Within r²SCAN, the neutral H vacancy ($\mathrm{V_{H}}$) in calcium silver rhodium hydride (CaAgRhH$_6$) (space group F-43m) (72-atom cell) is found to have a mean outward relaxation of the nearest neighbours around the defect of -0.042 Å and a max. displacement of host atoms of 0.233 Å. Within r²SCAN, Sc5PtNi4 (space group P4/mmm) is found to have a calculated E$_g$ of 0.00 eV. As measured, BaBiO3 (R-3) has a volume of 16.52 Å³/atom (diffraction). rhombohedral BaBiO3 (space group R-3) was studied in r²SCAN, where its mean atomic volume equals 16.6 Å³ per atom. Within GGA-PBEsol, a (100)-oriented surface of Pt-Zn compound PtZn$_3$ (space group I4/mmm) (9.5 Å film) is found to have an electron work function of 4.59 eV. In2Ga4Te3S3 (space group Cm) was studied in SCAN+rVV10, where its mean atomic volume equals 26.8 Å³ per atom. The neutral In vacancy ($\mathrm{V_{In}}$) (site 2 of 2) in indium gallium aluminum phosphide (In$_2$GaAl$_3$P$_6$) (space group P3m1) (36-atom cell) was studied in LDA, where its calculated electronic gap between occupied and empty levels equals 0.000 eV. Ba$_4$TeSe$_3$S$_4$ (space group Cm) was studied in SCAN+rVV10 (remark: doubtful: it includes the strain energy of another functional's geometry), where its ΔH$_f$ equals -1.61 eV atom⁻¹. A neutral Y-on-Fe antisite (site 1 of 2) in YV4Fe8 (space group I4/mmm) (26-atom cell) was studied in r²SCAN (remark: doubtful), where its DOS near E$_F$ (about ±0.4 eV) equals 0.797 states/eV per atom, its spin polarisation near the Fermi level equals -10.50 %, its net μ$_{spin}$ per cell equals 18.94 Bohr magnetons and its highest spin magnetic moment among all atomic sites equals 2.522 Bohr magnetons. A (110)-oriented surface of lithium niobium oxide (Li$_3$NbO$_4$) (space group Pmn2$_1$) (8.5 Å film) was studied in GGA-PBEsol, where its electron affinity (EA) equals 1.24 eV. ZnCdSiF$_8$ (space group Cm) was studied in r²SCAN, where its average distance from Zn to its 6 nearest neighbors equals 2.116 Å and its average distance from Cd to its 6 nearest neighbors equals 2.257 Å. Ti substituting for Zr (next to 6 Al, 7 Au and 1 Ni) in Zr2NiAu3Al2 (space group P3m1) (25% Ti) was studied in HSE03, where its DOS near E$_F$ (about ±0.4 eV) equals 0.413 states/eV per atom. Within LDA, a (010)-oriented surface of yttrium tungsten nitride (YWN$_3$) (space group Pmc2$_1$) (17.7 Å film) is found to have an ionization potential of 5.20 eV. Within LDA, a (010)-oriented surface of scandium lead bismuth oxide (ScPb$_2$BiO$_6$) (space group P2$_1$/c) (5.8 Å film) (remark: doubtful: it includes the strain energy of another functional's geometry) is found to have a surface formation energy of 0.84 J m-2. A (110)-oriented surface of Sc-Ru-Pd compound Sc$_3$RuPd$_2$ (space group P4/mmm) (9.1 Å film) was studied in r²SCAN, where its DOS near E$_F$ (about ±0.2 eV) equals 0.623 states/eV per atom. Within r²SCAN, In2AlP2As (space group P3m1) is found to have a unit cell dimension a of 4.116 Å and a c-axis lattice parameter of 20.25 Å. Within HSE, a (100)-oriented surface of iron cobalt silicide (Fe$_8$Co$_2$Si) (space group C2/m) (13.7 Å film) is found to have a total magnetic moment per atom of 2.40 Bohr magnetons per atom. Within r²SCAN, a (100)-oriented surface of NiAlNO (space group P4/nmm) (5.3 Å film) is found to have an electron work function of 4.20 eV. As incorporated on the S sublattice ($\mathrm{As_{S}}$) (site 1 of 2) in Cu$_2$Ga$_2$S$_3$Te (space group C2) (1 in 12) was studied in vdW-DF2 (remark: doubtful), where its net μ$_{spin}$ per cell equals 0.217 Bohr magnetons and its highest spin magnetic moment among all atomic sites equals 0.065 Bohr magnetons. Within r²SCAN, Sn incorporated on the Fe sublattice ($\mathrm{Sn_{Fe}}$) in Fe-Al compound FeAl$_6$ (space group Cmcm) (1 in 4) is found to have an energy of substitution of 3.90 eV. In incorporated on the Ga sublattice ($\mathrm{In_{Ga}}$) in CdGaNO (space group Pca2$_1$) (1 in 8) was studied in LDA (remark: doubtful: it includes the strain energy of another functional's geometry), where its energy of substitution equals 1.41 eV. Within r²SCAN, the Ti-Fe-Au compound TiFe$_4$Au (space group F-43m) (remark: doubtful) is found to have a unit cell dimension a of 6.854 Å. Within HSE, As incorporated on the Al sublattice ($\mathrm{As_{Al}}$) in MoSi2-type Au$_2$Al (space group I4/mmm) (1 in 9) is found to have a DOS near E$_F$ (about ±0.4 eV) of 0.220 states/eV per atom. Within r²SCAN, a (101)-oriented surface of Ga-Sn compound Ga$_6$Sn (space group P4/nbm) (9.4 Å film) is found to have a surface formation energy of 0.48 J m-2. Within r²SCAN, Sc incorporated on the In sublattice ($\mathrm{Sc_{In}}$) in ordered In$_{0.25}$Al$_{0.75}$N (space group Cmmm) (1 in 4) is found to have a unit cell dimension a of 5.968 Å, a b-axis lattice constant of 8.421 Å, a c-axis lattice parameter of 2.968 Å, an average of the 6 shortest interatomic distances from the doping site of 2.171 Å and a relative change in mean atomic volume of -0.888 %.